Task: estimate the MACE-MPA-0 (machine-learned potential) result for Ga2InAlSb3As (#8).
Answer: V/N 30 Å³/atom

Q: What does r2SCAN meta-GGA give for NaKTe (#189)?
A: The V/N is 34 Å³/atom.
As measured, NaKTe (Pnma) has a volume of 33.78 Å³/atom (diffraction).

Q: What does DFT (PBEsol) give for PdPtSc2 (#225)?
A: The V/N is 17 Å³/atom.

Q: What does HSE06 hybrid DFT give for GaIr2Mg (#123)?
A: The V/N is 14 Å³/atom.